crystal, space group, observed, theory, remark, formation energy [eV per atom]
LaRuIn, P-62m, -, HSE, doubtful: it includes the strain energy of another functional's geometry, -0.39
TiTa₂Nb₂C₄, Cm, -, r²SCAN, -, -0.80
Zr₄Nb₄Ni, I4/mmm, -, HSE, -, 0.19
TiRu3Al2, Cmmm, -, LDA, doubtful: it includes the strain energy of another functional's geometry, -0.71
TaTiNb₄Ge₄, P4/m, -, GGA-PBEsol, -, -0.55
Hf₅TiRh₈In₂, P2/m, -, PET-OMAD-S (machine-learned potential), -, -0.80
RuCo₂AlC, P4/mmm, -, r²SCAN, doubtful, -0.16
Na₂Nb₂Se₃S, P3m1, -, PET-OMAD-S (machine-learned potential), -, -1.12
Ti₄FeZn, P4/mmm, -, r²SCAN, doubtful: it includes the strain energy of another functional's geometry, -0.15
Ag₅AuCu₁₀, Immm, -, PET-MAD-S 1.6 (machine-learned potential), -, 0.09
Y3IrCuNiAl3, P-6, -, OFR2, -, -0.66
CoPTe, Pca2₁, -, HSE, doubtful: it includes the strain energy of another functional's geometry, -0.28
germanium(IV) oxide, Pna2₁, "GeO2 (P3121): formation enthalpy = -550 kJ/mol (298 K, thermochemical tables)", BEEF-vdW, doubtful: it includes the strain energy of another functional's geometry, -1.62
FeGa, R3̄m, -, GGA-PBEsol, -, -0.19
Cr3Si-type Ta₃Pt, -, -, GGA-PBEsol, -, -0.41
Sr₂ZrTaO₆, Fm3̄m, -, r²SCAN, -, -3.34